DFT results

Crystal, Symmetry, System, Theory, IP [eV], experiment
rutile (TiO2), -, "(001) surface plane, 4.4 Å thin film", r2SCAN meta-GGA, 5.62, "ionisation energy = 7.57 eV (single crystal, (001) face, UPS work function plus XPS valence-band edge)"
(0001)-oriented HfZr2S6 surface, "P-3m1, No. 164", 8.7 Å thin film, SCAN, 5.70, -
(11-20)-oriented 4H-ZnS surface, "P63mc, No. 186", 5.8 Å thin film, RPBE, 6.15, ZnS (phase not stated): ionisation energy = 7.5 eV
(100)-oriented θ-Al2O3 surface, -, 11.6 Å thin film, DFT (PBE), 6.93, -
TiGeO4, Cmmm, "(010) surface, 12.9 Å film", HSE06 hybrid DFT, 8.87, -
ordered Sn0.5Ge0.5SSe, "C2/m, No. 12", "isolated sheet, 2-layer-thick film", HSE06@PBE, 6.27, -
(010)-oriented InI surface, "Cmcm, No. 63", 6.2 Å thin film, DFT (PBEsol), 4.62, -
(010)-oriented Cs2AuCuO2 surface, "C2/m, No. 12", 8.7 Å thin film, r²SCANh, 2.87, -